Calculated properties

We ran PBEsol on Al3YN4 [Pmm2] and found that its heat of formation is -1.34 eV per atom. When V2WTa2C5 [P3m1] is calculated with PET-OMat-S (machine-learned potential), the heat of formation is -0.20 eV per atom. When TiZrC2 [P-3m1] is calculated with r2SCAN, the electronic density of states near the Fermi level (within about 0.2 eV) is 0.148 states/eV per atom. We ran HSE06 on InZn2Ti3 [Cmmm] and found that its heat of formation is -0.26 eV per atom. We ran r2SCAN on BaPtSnGe2 [I4mm] and found that its cell volume per atom is 23.5 Å³/atom. We ran HSE06 on FeTi2H2 [I4/mmm] and found that its bulk modulus K is 186 GPa. When hafnium(IV) silicate [P-421m] is calculated with WC, the computed Eg^dir is 3.031 eV. When NaLi2BrI2 [I4/mmm] is calculated with AM05, the cell volume per atom is 26.9 Å³/atom. We ran PBEsol on SrPt2Cd3 [P6/mmm] and found that its heat of formation is -0.44 eV per atom. We ran r2SCAN on Mg2Cd3SeS4 [Cm] (remark: without LO-TO splitting) and found that its ω_max(Γ) is 348 1/cm. We ran r²SCANh on InVO4 [F-43m] and found that its computed Eg^dir is 5.210 eV. When zinc metagermanate [R32] is calculated with PET-OMAD-S (machine-learned potential), the cell volume per atom is 9.8 Å³/atom. We ran PET-OMAD-S+D3(BJ) (machine-learned potential) on GaBAs2 [P-4m2] (at 6 GPa) and found that its cell volume per atom is 16.4 Å³/atom. We ran r2SCAN on Zn2Cd2MgSe5 [Imm2] and found that its heat of formation is -0.92 eV per atom. When indium thiobromide [Pmn21] is calculated with HSE06+D3, the cell volume per atom is 30.6 Å³/atom. When Si3Ge5 [Amm2] is calculated with PBEsol (remark: without LO-TO splitting), the ω_max(Γ) is 458 1/cm. When ZnCd2S2Te [P3m1] is calculated with PBEsol (remark: without LO-TO splitting), the ω_max(Γ) is 296 1/cm. When MgAg2I4 [P-42m] is calculated with r2SCAN, the harmonic average of the effective mass of holes over crystal directions is 0.720 m0. We ran TPSS on Cu2RhSc [P4/mmm] (remark: doubtful) and found that its mean Fermi velocity ⟨vF⟩ is 4.711 10⁵ m/s. We ran PBEsol+D3(BJ) on BiHgBaH [P4/nmm] and found that its computed band gap is 0.00 eV. When WCd2MgO6 [R3] is calculated with PET-OMat-S (machine-learned potential), the cell volume per atom is 12.2 Å³/atom. When GaBAsSb [Pmm2] (at 3 GPa) is calculated with TPSS, the electronic density of states near the Fermi level (within about 0.2 eV) is 0.046 states/eV per atom. We ran PBEsol on magnesium orthostannate [Pbam] and found that its heat of formation is -2.35 eV per atom. When CuYSe2 [R-3m] is calculated with PBEsol+U, the elastic modulus C44 is -0.76 GPa. When tetragonal rutile tin(IV) oxide (+2.4% uniaxial strain along [100], other dimensions held) is calculated with DSH, the computed Eg^dir is 3.827 eV. Experimentally, unstrained SnO2 (P42/mnm) has a band gap of 3.6 eV (300 K, optical). We ran r²SCAN+SOC on AuBa2 [I4/mmm] and found that its electronic density of states near the Fermi level (within about 0.2 eV) is 0.918 states/eV per atom and its mean Fermi velocity ⟨vF⟩ is 3.752 10⁵ m/s. We ran PBEsol+SOC on Co2SrGe2 [I4/mmm] (on the lattice of SrRu2Ge2) and found that its electronic density of states near the Fermi level (within about 0.2 eV) is 0.642 states/eV per atom, its highest spin magnetic moment among all atomic sites is 0.633 μB and its highest atom-resolved orbital moment mL in absolute value is 0.035 μB. We ran r2SCAN on CdSiN2 [I-42d] (at 15 GPa) and found that its lowest optical phonon frequency at Γ (imaginary shown as negative) is 135.2 1/cm, its orientationally averaged electronic relative permittivity εr,∞ is 5.185, its long-wavelength index of refraction (isotropic average) is 2.277 and its refractive index difference ne − no is -0.058. We ran rVV10 on diantimony tritelluride [C2/m] (remark: doubtful: the gap is so narrow that the bands may be crossed or inverted) and found that its computed band gap is 0.12 eV. Experimentally, Sb2Te3 (rhombohedral, R-3m) has a band gap of 0.3 eV. We ran PET-OMAD-S (machine-learned potential) on SnSi5C2 [Amm2] and found that its cell volume per atom is 15.8 Å³/atom. When ZrNiAl-type SnPdLa is calculated with PBEsol+U+SOC, the electronic density of states near the Fermi level (within about 0.2 eV) is 0.300 states/eV per atom. When Ag3AuAl4 [P4/mmm] is calculated with PET-OMat-S (machine-learned potential), the cell volume per atom is 17.1 Å³/atom.